Calculations on trigonal ordered Ba0.25Ca0.75Pd2 in P3m1, No. 156 with r²SCAN yield a cell volume per atom of 20 A^3/atom.

With r²SCAN, we obtain for trigonal Hg2PaF6 in P-31m, No. 162 a cell volume per atom of 18 A^3/atom.

With r²SCAN, we obtain for orthorhombic NaBi3O4At2 in Amm2, No. 38 a cell volume per atom of 22 A^3/atom.

With r²SCAN, we obtain for monoclinic Sc3TaNb2C6 in C2/m, No. 12 a cell volume per atom of 12 A^3/atom.

Calculations on tetragonal ordered Hf0.2Zr0.8Zn in P4/mmm, No. 123 with r²SCAN yield a cell volume per atom of 18 A^3/atom.

With r²SCAN, we obtain for orthorhombic Yb2Ag7 in Cmcm, No. 63 a cell volume per atom of 20 A^3/atom.

With r²SCAN+rVV10, we obtain for orthorhombic SrGa4Se7 in Pmn21, No. 31 a cell volume per atom of 26 A^3/atom.

With r²SCAN, we obtain for hexagonal YV6Sn4Ge2 in P6/mmm, No. 191 a cell volume per atom of 18 A^3/atom.

With r²SCAN, we obtain for hexagonal CuNb4S8 in P63/mmc, No. 194 a cell volume per atom of 18 A^3/atom.

With r²SCAN, we obtain for orthorhombic YCuIn in Pmma, No. 51 a cell volume per atom of 21 A^3/atom.

Calculations on Cs2SnI6 in Fm-3m with r²SCAN+rVV10 yield a cell volume per atom of 44 A^3/atom. In experiments on it, the volume is 43.67 Å³/atom (293 K, diffraction).

Calculations on orthorhombic NbPN3 in Amm2, No. 38 with r²SCAN yield a cell volume per atom of 14 A^3/atom.

With r²SCAN, we obtain for orthorhombic Sr2GaGe in Amm2, No. 38 a cell volume per atom of 30 A^3/atom.

With r²SCAN+rVV10, we obtain for triclinic C19H3Cl9N2S2 in P-1, No. 2 a cell volume per atom of 15 A^3/atom.

Calculations on orthorhombic CaY2S4 in Cmcm, No. 63 with r²SCAN yield a cell volume per atom of 24 A^3/atom.

Calculations on tetragonal ZrIn2Ga in I4/mmm, No. 139 with r²SCAN yield a cell volume per atom of 21 A^3/atom.

Calculations on monoclinic PtIn2Bi2Se2 in C2/m, No. 12 with r²SCAN+rVV10 yield a cell volume per atom of 26 A^3/atom.

With r²SCAN, we obtain for rhombohedral YNi4P2 in R-3m, No. 166 a cell volume per atom of 13 A^3/atom.

With r²SCAN+U, we obtain for triclinic CuMn2(PO4)3 in P-1, No. 2 a cell volume per atom of 12 A^3/atom.

Calculations on monoclinic BiAl(PO4)2 in C2/m, No. 12 with r²SCAN yield a cell volume per atom of 12 A^3/atom.

With r²SCAN, we obtain for tetragonal ordered TiGa0.5Al0.5 in P4/mmm, No. 123 a cell volume per atom of 16 A^3/atom.

Calculations on monoclinic Hf4FeCuP2 in Pm, No. 6 with r²SCAN yield a cell volume per atom of 16 A^3/atom.

With r²SCAN, we obtain for K4BiSc3O8 in R-3m a cell volume per atom of 15 A^3/atom.

With r²SCAN+rVV10, we obtain for monoclinic Cs4Tc6Se13 in C2/c, No. 15 a cell volume per atom of 28 A^3/atom.